DFT results

DFT (r2SCAN) predicts that Pd (Fm-3m) (-3% biaxial strain in the (001) plane) has a volume of 14.7 Å³/atom. As measured, unstrained Pd (Fm-3m) has a volume of 14.75 Å³/atom (diffraction).